{"compound": "Ge1 Mn1 Ni2 O6", "space_group": "P1, #1", "method": "r2SCAN+U", "remark": "the magnetic order is undecided", "magnetic moment [μB per atom]": 0.70}
{"compound": "Bi2 Se3", "space_group": "C2/m, #12", "method": "r2SCAN+D4", "cell volume per atom [Å³/atom]": 31.2, "measured": "Bi2 Se3 (R-3m): volume 28.38 Å³/atom (diffraction)"}
{"compound": "N3 Ta1 Th1", "space_group": "Pnma, #62", "method": "B3LYP", "cell volume per atom [Å³/atom]": 16.6}
{"compound": "Ir1 O4 Sn1", "space_group": "P2_1/c, #14", "method": "r2SCAN+rVV10", "magnetic moment [μB per atom]": 0.00}
{"compound": "Sr2RhO5", "space_group": "P21/c", "method": "r2SCAN meta-GGA", "shear modulus μ [GPa]": 48, "Young's modulus E [GPa]": 123}
{"compound": "Hf1 Mg2 O4", "space_group": "P4_122, #91", "system": "nonmagnetic calculation", "method": "r2SCAN meta-GGA", "calculated band gap E_g [eV]": 5.58}
{"compound": "andalusite (Al2SiO5)", "system": "(1 1 0) facet", "method": "r2SCAN meta-GGA", "surface energy per unit area [J m-2]": 0.82}
{"compound": "Pd2AuGaO5", "space_group": "P-3m1", "method": "r2SCAN meta-GGA", "ρ_calc [g/cm3]": 8.55, "decomposition energy ΔE_d (compound minus competing phases) [meV atom⁻¹]": 98, "cohesive energy per atom [eV/atom]": 3.98, "total DOS at the Fermi energy [per eV per atom]": 0.19}
{"compound": "B3 C1 Mn1 Sc1", "space_group": "Pbam, #55", "method": "r2SCAN meta-GGA", "cell volume per atom [Å³/atom]": 8.4}
{"compound": "Hg1 Se1", "space_group": "P-3m1, #164", "method": "r2SCAN+D4", "magnetic moment [μB per atom]": 0.00}
{"compound": "C1 Mg1 N4 W3", "space_group": "R3m, #160", "method": "HSE06 hybrid DFT", "remark": "without spin-orbit coupling", "calculated band gap E_g [eV]": 0.00}
{"compound": "Bi1 Ga2 O5", "space_group": "P4/nmm, #129", "method": "r2SCAN+rVV10", "cell volume per atom [Å³/atom]": 11.8}
{"compound": "H2 N2 O4 Si3", "space_group": "I-42m, #121", "method": "r2SCAN meta-GGA", "enthalpy of formation [eV/atom]": -2.00}
{"compound": "orthorhombic Mn2B", "space_group": "Fddd", "system": "(112) surface", "method": "r2SCAN meta-GGA", "surface energy per unit area [J m-2]": 2.49}
{"compound": "Br2 Cl4 O1 Tc2", "space_group": "C2/m, #12", "method": "r2SCAN+rVV10", "site magnetic moment (max.) [Bohr magnetons]": 1.29, "saturation magnetisation μ_0M_s [T]": 0.00, "energy change from FM to the most stable non-FM ordering [meV per magnetic atom]": -174}
{"compound": "Co3 Mn1 O4", "space_group": "Pmn2_1, #31", "method": "r2SCAN+U", "enthalpy of formation [eV/atom]": -1.41}